Calculated properties

Task: estimate the PBE0@PBE result for BaPb2Sn3O9 [P4/mmm].
Answer: calculated Eg (direct) 3.827 eV

Q: What does GGA-PBEsol give for ordered Zr2Al0.5In0.5N [P-6m2] (in the unit cell of Ti4AlInN2)?
A: The calculated Eg is 0.00 eV.

Q: What does LDA give for ZrMoC2 [P4/mmm] (+0.75% biaxial strain in the (001) plane)?
A: The electronic density of states near the Fermi level (within about 0.2 eV) is 0.440 states/eV per atom and the mean magnitude of the group velocity on the Fermi surface is 6.123 10⁵ m/s.

Task: estimate the EAM (force field) result for Ta [Im-3m] (under uniaxial strain of +0.8% in the [110] direction).
Answer: strain energy 0.711 meV per atom and tension-positive uniaxial stress 1.599 GPa

Task: estimate the GGA-PBE result for Nb7Co6 [R-3m].
Answer: volume 14.3 Å3/atom

Experiment gives unstrained IrGe (Pnma) a volume of 15.37 Å³/atom (diffraction).
Task: estimate the PET-OMat-S (machine-learned potential) result for IrGe [Pnma] (+1% biaxial strain in the (001) plane).
Answer: volume 16.2 Å3/atom

Task: estimate the GGA-PBEsol result for Bi2Pd [I4/mmm].
Answer: electronic density of states near the Fermi level (within about 0.2 eV) 0.439 states/eV per atom

Task: estimate the LDA result for RuCoAl2 [P21].
Answer: minimum first-shell distance around Ru 2.434 angstrom and maximum distance from Ru to its first-shell neighbors 2.882 angstrom

Q: What does GGA-PBE give for Ta2NbGe6 [C222]?
A: The E_f is -0.28 eV/atom.

Q: What does PET-MAD-S 1.6 (machine-learned potential) give for monoclinic HfO2 (-1.5% (010) biaxial strain)?
A: The strain energy is 4.466 meV per atom and the average in-plane stress (tensile positive) is -4.012 GPa.

When unstrained InSb (F-43m) is measured, the volume is 34.12 Å³/atom (diffraction).
Q: What does PBE+D3(BJ) give for beta-tin-type InSb (+0.8% (001) biaxial strain)?
A: The volume is 27.4 Å3/atom.

Task: estimate the CHGNet 0.3.0 (machine-learned potential) result for C11b Cr2Al [I4/mmm] (under uniaxial strain of +1% in the [110] direction).
Answer: wavenumber of the lowest-lying optical phonon at the Brillouin zone centre (negative if imaginary) 169.8 cm-1

Task: estimate the GGA-PBEsol result for CdHgSSe [R3m] (+1.6% uniaxial strain along [0001]).
Answer: wavenumber of the lowest-lying optical phonon at the Brillouin zone centre (negative if imaginary) 28.52 cm-1

As measured, SiO2 (P42/mnm) at ambient pressure has a volume of 7.75 Å³/atom (diffraction).
Task: estimate the PBE+D3(BJ) result for rutile-type SiO2 (at a pressure of 8 GPa).
Answer: volume 7.7 Å3/atom

Task: estimate the GGA-PBE result for Ta2Nb2CuAgAl10 [I4/mmm] (+2% biaxial strain in the (001) plane).
Answer: strain energy 9.485 meV per atom and average in-plane stress (tensile positive) 4.757 GPa

Task: estimate the MS2 result for ordered Na0.5Li0.5GaTe2 [P-42c] (remark: doubtful: it includes the strain energy of another functional's geometry).
Answer: E_f -0.60 eV/atom

Task: estimate the GGA-PBEsol result for ScYO3 [R32] (remark: doubtful).
Answer: hole effective mass (harmonic mean over directions) 1.870 m₀

Task: estimate the SevenNet-l3i5 (machine-learned potential) result for ordered Cs0.5K0.5SnCl3 [P4/mmm].
Answer: Hill shear modulus 8.14 GPa, modulus of elasticity (Hill average) 21.72 GPa, C11 46.66 GPa, C12 9.28 GPa, C13 9.53 GPa and C33 46.50 GPa

Task: estimate the GGA-PBE result for Rb2CdSeSO6 [R-3m].
Answer: me* 0.63 m₀

Q: What does r²SCAN give for Cs2PtBr3F3 [Fmm2] (in the unit cell of Cs2PtCl3F3)?
A: The mean nearest-neighbor separation is 2.435 angstrom and the mean radius of the first coordination shell around the bromine site is 2.445 angstrom.

Task: estimate the GGA-PBE result for CoNi2Cu [R3m].
Answer: calculated Eg 0.00 eV

In the lab, BC2N (phase not stated) shows a band gap of 2.0 eV.
Task: estimate the PW91 result for BC2N [P2221].
Answer: calculated Eg 2.24 eV

Q: What does PET-OMat-S (machine-learned potential) give for CdSnSbBi [R3m]?
A: The volume is 38.2 Å3/atom.

Q: What does PET-MAD-S 1.6 (machine-learned potential) give for HfZrN2 [P4mm]?
A: The E_f is -1.95 eV/atom.

Q: What does SevenNet-l3i5 (machine-learned potential) give for Cs2AgSbI6 [P4/mmm] (+1.2% (100) biaxial strain)?
A: The volume is 45.9 Å3/atom.

Task: estimate the PBE+D3(BJ) result for ordered MoS0.25SeTe0.75 [P3m1].
Answer: wavenumber of the lowest-lying optical phonon at the Brillouin zone centre (negative if imaginary) 19.79 cm-1

Q: What does GGA-PBEsol give for YbSnWO6 [P4mm] (remark: doubtful)?
A: The lattice parameter c is 8.017 angstrom.

Task: estimate the LDA result for Pb2CGe [P-6m2].
Answer: E_f 1.62 eV/atom

Q: What does GFN1-xTB (tight binding) give for NaAg4Cl5 [C2/m] (remark: doubtful)?
A: The hole effective mass (harmonic mean over directions) is 1.627 m₀.

Task: estimate the LDA result for GaAl7N8 [P3m1] (at 4.5 GPa).
Answer: me* 0.35 m₀

Experimentally, unstrained SiC (cubic, F-43m) has a smallest direct gap of 6.0 eV (300 K).
Task: estimate the GLLB-SC result for 19H-SiC [P3m1] (+1% biaxial strain in the (10-10) plane).
Answer: calculated Eg (direct) 4.333 eV

Q: What does GGA-PBE give for Pb2HfNbO6 [R3m] (at a pressure of 9 GPa)?
A: The density of states at the Fermi level is 0.423 states/eV per atom and the relative enthalpy ΔH vs. the P4/mmm polymorph is 5.12 meV per atom.